When La2Co2AlAs (P4mm, No. 99) is calculated with PW91, the average DOS within approximately ±0.2 eV of the Fermi level is 0.652 states/eV per atom, the spin polarisation of the electronic states near the Fermi level is 15.59 % and the largest on-site spin moment is 0.593 μ_B.

When RbBi2 (Fd-3m, No. 227) is calculated with GGA-PBEsol, the bulk elastic modulus is 32 GPa.

We ran AM05 on Na2Mn2PAs (P4mm, No. 99) (↑↓↑↓ spin stacking of (100) planes) and found that its net magnetization is 0.00 μB per atom.

We ran GW (G₀W₀@PBE) on h-BN (-2.4% axial strain in the [1-100] direction) and found that its calculated minimum direct energy gap is 5.248 eV. Measurements on BN (hexagonal (layered), P63/mmc) find a smallest direct gap of 6.42 eV (film, 300 K, photocurrent excitation spectroscopy).